Li5FeO4 (Pbca): calculated and measured properties

Volume: calculated: r2SCAN+U 9.54 Å³/atom | measured: 9.72 Å³/atom (diffraction)